Ba2Co(PO4)2 (P21/c): calculated and measured properties

Volume. Calculations give 14.71 Å³/atom with r2SCAN+U. In the lab it is 14.55 Å³/atom (diffraction).